Simulation summary

Within SCAN, rhombohedral Sb (space group R-3m) is found to have an elastic stiffness constant C33 of 56.7 GPa, an elastic stiffness constant C44 of 39.7 GPa and an elastic stiffness constant C66 of 44.5 GPa. In experiments on Sb (R-3m), the C33 is 45 GPa (single crystal, 295 K), the C44 is 39.6 GPa (trigonal, single crystal, 298 K) and the C66 is 34.2 GPa (single crystal, ultrasonic pulse echo).

MgO (magnesium oxide) was studied in LAK, where its elastic stiffness constant C33 equals 317 GPa, its elastic stiffness constant C44 equals 161 GPa and its elastic stiffness constant C66 equals 161 GPa. Experiment gives MgO (Fm-3m) a C44 of 156 GPa (cubic, single crystal, 298 K).

elpasolite cesium silver bismuth bromide was studied in AM05, where its elastic stiffness constant C33 equals 34.9 GPa, its elastic stiffness constant C44 equals 7.1 GPa and its elastic stiffness constant C66 equals 7.1 GPa. In experiments on it, the C44 is 10.1 GPa (single crystal, 293 K, Brillouin light scattering).

AlB2-type chromium diboride was studied in SCAN, where its elastic stiffness constant C33 equals 414 GPa, its elastic stiffness constant C44 equals 144 GPa and its elastic stiffness constant C66 equals 270 GPa. When it is measured, the C33 is 343.3 GPa (single crystal, 300 K, rectangular parallelepiped resonance), the C44 is 143.1 GPa (single crystal, 300 K, rectangular parallelepiped resonance) and the C66 is 233.2 GPa (single crystal, 300 K, rectangular parallelepiped resonance).

B1 rubidium chloride was studied in DFT-PBE, where its elastic stiffness constant C33 equals 31.8 GPa, its elastic stiffness constant C44 equals 5.3 GPa and its elastic stiffness constant C66 equals 5.3 GPa. As measured, it has a C44 of 4.68 GPa (cubic, single crystal, 300 K).

samarium aluminate perovskite was studied in r²SCAN+D3, where its elastic stiffness constant C33 equals 417 GPa, its elastic stiffness constant C44 equals 154 GPa and its elastic stiffness constant C66 equals 150 GPa.

Within revPBE, CsCl-type cobalt aluminide is found to have an elastic stiffness constant C33 of 290 GPa, an elastic stiffness constant C44 of 137 GPa and an elastic stiffness constant C66 of 137 GPa.

Within PBE0, cubic perovskite potassium manganese fluoride (space group Pm-3m) is found to have an elastic stiffness constant C33 of 119 GPa, an elastic stiffness constant C44 of 25.5 GPa and an elastic stiffness constant C66 of 25.5 GPa. When it is measured, the C44 is 25.6 GPa (cubic, single crystal, Brillouin scattering).